Calculated properties

- PbSiN2 (P3m1), -1% biaxial strain in the (0001) plane: PBE+D3(BJ) (remark: doubtful) mean electron effective mass 0.59 electron masses
- CuFeZr2O6 (R3): HSE06 net magnetic moment 0.5 μB per atom
- HfZr3Se8 (P-4m2): GW (G0W0@PBE) calculated band gap 0.8 eV
- Ta2SiGe (Pmmm): PET-OMAD-S (machine-learned potential) formation energy -0.2 eV per atom
- t-ZrO2, +0.75% uniaxial deformation along [110]: PBEsol volume 11 Å³ per atom [measured: unstrained ZrO2 (P42/nmc): volume = 11.13 Å³/atom (diffraction)]
- AcN (P6_3mc), biaxially strained by -0.75% in the (0001) plane: PBEsol volume 24 Å³ per atom
- Li2MnCoAs2 (P-4m2), +1.6% uniaxial deformation along [100]: LDA (remark: doubtful) density of states within about 0.2 eV of the Fermi level 0.696 states/eV per atom, spin polarisation near the Fermi level -42.47 %, largest spin moment on one atom 1.791 μB
- Mn3Sn (P63/mmc), spins alternating (0001) planes: RPBE net magnetic moment 0.0 μB per atom
- AgCu3Se2 (R-3m): PET-MAD-S 1.6 (machine-learned potential) formation energy 0.0 eV per atom
- TiNbCu4 (Amm2), biaxially strained by -0.5% in the (001) plane: PET-OMat-S (machine-learned potential) volume 14 Å³ per atom
- MgCd2Zn3O6 (P3m1): r2SCAN (remark: doubtful: it includes the strain energy of another functional's geometry) formation energy -1.7 eV per atom
- RuPdNi2Ge4 (Pm): SevenNet-0 (machine-learned potential) formation energy -0.4 eV per atom